First-principles data

compound  space group  system  experiment  method  remark  result
Ga₂AsP  P4̄m2  2 + 2 superlattice  Ga2AsP (alloy, F-43m): band gap = 2.0 eV (300 K)  MN12-SX  -  theoretical band gap 1.88 eV
V₂Fe  P3̄m1  -  -  HISS+SOC  -  theoretical band gap 0.00 eV
Ag₂Al  P2₁/m  -  -  PET-OMAD-S (machine-learned potential)  without LO-TO splitting  top optical phonon 282 cm-1
Rb₄H₄TeS₃  Cm  -  -  LDA  -  mean electron mass 0.36 m_e
NbO  R-3m  -  NbO (Pm-3m): volume = 12.44 Å³/atom (diffraction)  vdW-DF2  -  volume 11.9 Å³/atom
CsLi₂SbBr₆  R3̄  -  -  optB88-vdW  -  energy of formation -1.70 eV/atom
Al3AsSb2  Imm2  at 1.5 GPa  -  GGA-PBEsol  -  lowest optical phonon at the zone centre (negative if imaginary) 59.38 cm⁻¹; mean lattice thermal conductivity at 300 K 29.86 W/(m K); mean lattice thermal conductivity at 300 K with a single isotope of each element 30.34 W/(m K)
Ag3NbS2Te2  C2  -  -  PET-OMat-S (machine-learned potential)  -  shear modulus (Hill average) 9.51 GPa; Young's modulus (Hill average) 26.54 GPa; Poisson's ratio (Hill average) 0.396; longitudinal speed of sound in a polycrystal 3.179 km/s; transverse speed of sound in a polycrystal 1.320 km/s; elastic Debye temperature 146.4 K